CoNbTe2 (P21/c): theory against experiment

Volume: experiment: 22.37 Å³/atom (298 K, diffraction) | calculated: r2SCAN+rVV10 22.76 Å³/atom; r²SCAN 23.89 Å³/atom; PBE+D3(BJ) 21.24 Å³/atom